Calculated properties

Formula  Symmetry  System  Functional  Result  experiment
Ag3Cu3Al2  Pm  -  DFT (LDA)  mean atomic volume 13.7 A^3/atom  -
ideal beta-cristobalite GeO2  Fd-3m  +1% biaxial strain in the (110) plane  DFT-PBEsol  mean atomic volume 21.7 A^3/atom  unstrained GeO2 (P42/mnm): volume = 9.20 Å³/atom (diffraction)
GdNiHg₂Ga₂  #63  -  PBE+U  ΔEf -0.22 eV/atom  -
Li₃RuC₄  #71  -  DFT-PBEsol  ΔEf 0.20 eV/atom  -